Simulation summary

Te₂Zr (P-3m1), under biaxial strain of +2.25% in the (0001) plane; LDA; average volume per atom 28.6 Å3/atom
GaAlP2 (Pmn21); PBEsol; average volume per atom 20.3 Å3/atom
CsF₉Rb₂V₂ (P6₃/mmc); PBE+U; average volume per atom 18.6 Å3/atom
CrNaO₂ (C2/m); r2SCAN; average volume per atom 10.1 Å3/atom
In₂N₇Sc₅ (I4/mmm), under biaxial strain of -2.25% in the (001) plane; PBEsol; average volume per atom 11.3 Å3/atom
BaSnZr2O6 (P4/mmm); SevenNet-l3i5 (machine-learned potential); average volume per atom 15.1 Å3/atom
rocksalt InN, uniaxial [001] strain of -0.8%; rSCAN; average volume per atom 12.6 Å3/atom; vs observed: unstrained InN (P63mc): volume 15.39 Å³/atom (diffraction)
BGa₇P₈ (Pm); PBEsol; average volume per atom 18.8 Å3/atom
Pb₄S₄SeSn₂Te (Amm2); PBE; average volume per atom 29.6 Å3/atom
NbMo3C2N2 (P3m1); r2SCAN; average volume per atom 10.4 Å3/atom
B₂CGePb (Ima2), at a pressure of 3 GPa; PBEsol; average volume per atom 15.0 Å3/atom
CuInS₂ (C2/m); PET-MAD-S 1.6 (machine-learned potential); average volume per atom 17.7 Å3/atom; vs observed: CuInS2 (I-42d): volume 21.20 Å³/atom (diffraction)
Be₅Pd (F-43m), under biaxial strain of +1% in the (110) plane; PBE; average volume per atom 9.1 Å3/atom
CuAgCl2 (P4/mmm); MACE-MPA-0+D3(BJ) (machine-learned potential); average volume per atom 18.9 Å3/atom
CuFeNi₃Pt₃ (P-4m2); PET-OMat-S (machine-learned potential); average volume per atom 13.0 Å3/atom
BaHf₂O₆Sr (P4/mmm), at a pressure of 7.5 GPa; PBEsol; average volume per atom 13.5 Å3/atom